DFT results

| formula | space group | case | functional | result | experimental value |
|---|---|---|---|---|---|
| beta-GaS | - | - | r2SCAN+rVV10 | shear modulus 23 GPa; elastic modulus 57 GPa | - |
| Rh2MnSi | R-3m | - | r2SCAN | K_0 207 GPa | - |
| Ti2ClF5 | C2/m, #12 | - | r2SCAN+rVV10 | E_f -3.33 eV per atom | - |
| Li2NiW2O8 | P-1 | - | r2SCAN+U | volume 10.3 A^3/atom | volume = 10.34 Å³/atom (diffraction) |
| FeAgRb2Cl6 | R-3m, #166 | - | r2SCAN+rVV10 | volume 26.2 A^3/atom | - |
| Mg2Cu | Cmce | no spin | r2SCAN | E_f 0.05 eV per atom | Mg2Cu (Fddd): formation enthalpy = -6.95 kcal/mol (298 K) |
| ErB2C2 | P4/mbm | - | PBE | calculated density 7.08 g/cm3; energy relative to competing phases -1 meV atom⁻¹; density of states at the Fermi energy 0.17 per eV per atom | - |
| RhMnO3 | R3, #146 | transition: Curie | r2SCAN+U fit to orders, Monte Carlo | Curie temperature T_C by total-energy mapping 425 K | - |
| Heusler AlZrPd2 | Fm-3m, #225 | - | r2SCAN | calculated density 8.27 g/cm3; energy relative to competing phases 17 meV atom⁻¹; density of states at the Fermi energy 0.65 per eV per atom | - |
| PbLu2Te | R-3m, #166 | spin polarization neglected | r2SCAN | volume 28.9 A^3/atom | - |
| Ca2SeI2 | R-3m, #166 | - | a fit to the RPA's screening (on r2SCAN's bands) | inverse screening length μ 1.19 Å⁻¹ | - |
| InCuBaP2 | I-4m2, #119 | - | HSE06 | calculated E_g^dir 0.97 eV | - |
| Mn2CaSbN | Cmcm, #63 | - | r2SCAN | E_f -0.68 eV per atom | - |
| AlAgSi2S6 | Cc, #9 | - | PBE | calculated density 2.66 g/cm3; energy relative to competing phases 35 meV atom⁻¹; crystal binding energy relative to isolated atoms 4.02 eV per atom | - |
| IrMnSrO6 | Pna2_1, #33 | - | r2SCAN | volume 11.8 A^3/atom | - |
| CuSiNS | Pca2_1, #29 | - | r2SCAN | calculated density 4.05 g/cm3; energy relative to competing phases 89 meV atom⁻¹; crystal binding energy relative to isolated atoms 4.82 eV per atom | - |